DFT results

Formula & Space group & System & observed & Theory & Remark & Result \\
\hline
kagome-staircase nickel orthovanadate & - & - & volume = 10.74 Å³/atom (diffraction) & vdW-DF2 & - & volume 11.5 Å³ per atom \\
tetragonal thallium monoselenide & I4/mcm, tetragonal & - & formation enthalpy = -14.65 kcal/mol (298 K) & PBEsol & - & energy of formation -0.24 eV per atom \\
cobalt(II) bromide & P-3m1, trigonal & - & - & vdW-DF-cx & - & volume 23.1 Å³ per atom \\
BaCu2GeS4 & P3121, trigonal & - & - & r²SCAN+rVV10 & - & energy of formation -0.98 eV per atom \\
thorium oxysulfide & P4/nmm, tetragonal & - & - & r2SCAN & - & cohesive energy 7.25 eV per atom \\
yttrium chloride & C2/m, monoclinic & - & formation enthalpy = -1001 kJ/mol & revTPSS & - & energy of formation -2.37 eV per atom \\
BiO9SmW2 & Pnma, orthorhombic & at the r²SCAN equilibrium geometry & - & PBE0 & 4f levels left out & calculated band gap 5.12 eV \\
perovskite potassium magnesium fluoride & Pm-3m, cubic & - & static permittivity = 5.98 & HSE06+D3 & - & static permittivity 6.1 \\
H3PO4 & P21/c & - & - & HSEsol & - & calculated least direct gap 7.94 eV \\
Cs5P5Se12 & P-4, tetragonal & - & a = 13.968, c = 7.546 Å (292 K, diffraction) & vdW-DF-cx & - & lattice constant a 13.766 Å; lattice constant c 7.507 Å \\
NaCl-type lithium hydride & - & - & C44 = 47.2 GPa (0 K, adiabatic, 7Li isotope) & vdW-DF-cx & - & elastic constant C33 80.8 GPa; elastic constant C44 47.2 GPa; elastic constant C66 47.2 GPa \\
wurtzite cadmium sulfide & - & - & C33 = 91.83 GPa (wurtzite, single crystal, 300 K, adiabatic), C44 = 15.04 GPa (hexagonal, single crystal, constant electric field), C66 = 16.3 GPa (300 K) & HSE06+D3 & - & elastic constant C33 99.7 GPa; elastic constant C44 14.6 GPa; elastic constant C66 16.1 GPa \\
Eu2W3O12 & C2/c & - & - & BLYP & - & energy of formation -2.62 eV per atom \\
thallium(I) oxide & R-3m, rhombohedral & - & - & PBE0 & - & calculated band gap 1.67 eV \\
fluorite cadmium fluoride & Fm-3m, cubic & - & a = 5.388 Å (cubic) & HSEsol & - & lattice constant a 5.345 Å \\
ytterbium telluride & Fm-3m, cubic & - & a = 6.36 Å & OFR2 & - & lattice constant a 6.176 Å \\
fluorite-type mercuric fluoride & - & - & volume = 14.17 Å³/atom (diffraction) & r²SCANh & - & volume 14.1 Å³ per atom \\
potassium & Im-3m, cubic & - & volume = 72.23 Å³/atom (78 K, diffraction) & r²SCAN0 & - & volume 77.0 Å³ per atom \\
nickel orthoborate kotoite & - & geometry optimized at the r²SCAN+U level & - & r²SCAN+U with independent particles and G0W0's gap, at 589 nm & - & refractive index 1.89; birefringence 0.0372 \\
Ge2Na2Se6Zn & I4/mcm, tetragonal & - & volume = 25.62 Å³/atom (293 K, diffraction) & r²SCAN0 & - & volume 26.4 Å³ per atom \\
Si2Th3 & P4/mbm, tetragonal & - & formation enthalpy = -279.6 kJ/mol (298 K) & r2SCAN & - & energy of formation -0.68 eV per atom \\
ε-iron monosilicide & - & - & formation enthalpy = -78 kJ/mol & PBE+D3 & - & energy of formation -0.64 eV per atom \\
Be3Al2Si6O18 beryl & - & - & formation enthalpy = -9007 kJ/mol, or -3.2188 eV/atom (beryl, 298 K) & r2SCAN & - & energy of formation -3.07 eV per atom \\
LiAl(PO4)(OH) & P-1 & - & - & B3LYP & - & calculated least direct gap 8.16 eV \\
kyawthuite (BiSbO4) & C2/c & - & - & PBE+D3 & - & highest phonon at Γ with LO-TO splitting 724 cm⁻¹ \\
cadmium metasilicate & P21/c, monoclinic & - & formation enthalpy = -1189 kJ/mol (monoclinic, 298 K) & vdW-DF-cx & - & energy of formation -2.19 eV per atom \\
terbium vanadate & I41/amd, tetragonal & - & C11 = 240 GPa, C12 = 55 GPa & r2SCAN & - & isotropic shear modulus 52.7 GPa; elastic constant C11 256 GPa; elastic constant C12 50.1 GPa; elastic constant C13 90.7 GPa; elastic constant C33 326 GPa; elastic constant C44 48.7 GPa \\
BaLa2O5Zn & I4/mcm, tetragonal & - & a = 6.91, c = 11.598 Å (diffraction) & HSEsol & - & lattice constant a 6.826 Å; lattice constant c 11.470 Å \\
chalcopyrite CuInS2 & I-42d & - & - & r²SCAN+D4 & the highest polar mode's & TO phonon at Γ 324 cm⁻¹ \\
1T-zirconium disulfide & - & - & formation enthalpy = -135.3 kcal/mol (298 K) & r²SCANh & - & energy of formation -1.84 eV per atom \\
dicobalt silicide & Pnma, orthorhombic & - & - & r²SCAN+D4 & - & spin moment of Co 1.06 μB \\
Cu2Rb2S4Ti & P42/mcm, tetragonal & - & a = 5.605, c = 13.154 Å (153 K, X-ray diffraction) & revPBE+D3 & - & lattice constant a 5.504 Å; lattice constant c 13.102 Å \\